Formula; Symmetry; System; Theory; Remark; Result; expt.
RbLi2SbBr6; R-3; -; DFT-PBEsol; doubtful; hole mass (harmonic mean over directions) 2.343 m_e; -
TlHgCsCl6; P312, No. 149; -; GAM; doubtful; hole mass (harmonic mean over directions) 4.687 m_e; -
CuAlO2 (copper(I) aluminate); Cmcm, No. 63; -; DFT-r2SCAN; doubtful: two programs disagree under PBEsol; hole mass (harmonic mean over directions) 5.004 m_e; CuAlO2 (delafossite 3R, R-3m): hole mass = 0.9 m_e (single crystal, in the basal plane, 300 K, ARPES)
Al2Se5; C2/m, No. 12; nanosheet, 1 layer; TASK; -; hole mass (harmonic mean over directions) 1.293 m_e; -
AuRb5O2Te; P4/mmm, No. 123; -; OFR2; doubtful; hole mass (harmonic mean over directions) 2.054 m_e; -
In2Ga4Te3SSe2; Cm; -; r²SCAN-L; -; hole mass (harmonic mean over directions) 0.833 m_e; -
Be3SeS2; C2/m, No. 12; -; DFT (LDA); -; "hole mass (harmonic mean over directions) 0.722 m_e; energy of mixing from BeSe and BeS in the P-3m1 structure 2.171 meV/atom"; -
Pt2K4TeSe3; Cm, No. 8; -; DFT-r2SCAN; -; "hole mass (harmonic mean over directions) 1.555 m_e; energy of mixing from K2PtTe2 and K2PtSe2 in the Immm structure 11.65 meV/atom"; -
MgHgZn2S4; R3m; -; r²SCAN+SOC; -; hole mass (harmonic mean over directions) 0.542 m_e; -
MgHgGePbP4; I-4; -; MS1; -; "hole mass (harmonic mean over directions) 0.111 m_e; energy of mixing from Hg2GePbP4 and Mg2GePbP4 in the I-4 structure -1.161 meV/atom"; -
Al3InP3Sb; Pm, No. 6; -; DFT-PBEsol; -; "hole mass (harmonic mean over directions) 0.234 m_e; shear modulus (Hill average) 35.98 GPa; Young's modulus (Hill average) 92.19 GPa; highest zone-centre vibration of the computed cell 423.1 cm⁻¹; Poisson's ratio (Hill average) 0.281; Vickers hardness (empirical estimate) 5.432 GPa"; -
Ga2SiSe; I-42d, No. 122; -; DFT-PBEsol; -; "hole mass (harmonic mean over directions) 0.167 m_e; shear modulus (Hill average) 33.28 GPa; Young's modulus (Hill average) 84.94 GPa; elastic constant C11 92.36 GPa; elastic constant C12 50.42 GPa; elastic constant C13 46.90 GPa"; -
Ca2GeO4 (dicalcium germanate); Fddd, No. 70; -; DFT-HSE06; -; "hole mass (harmonic mean over directions) 1.557 m_e; shear modulus (Hill average) 45.94 GPa; Young's modulus (Hill average) 119.2 GPa; Poisson's ratio (Hill average) 0.297; longitudinal speed of sound in a polycrystal 6.588 km/s; transverse speed of sound in a polycrystal 3.538 km/s"; -
AuLaO; P4/nmm, No. 129; -; DFT-r2SCAN; -; hole mass (harmonic mean over directions) 0.545 m_e; -
TaCu2LiS4; P-42m, No. 111; -; WC; doubtful; hole mass (harmonic mean over directions) 0.856 m_e; -
K2HfH2F4; Amm2; -; DFT-r2SCAN; doubtful; hole mass (harmonic mean over directions) 3.046 m_e; -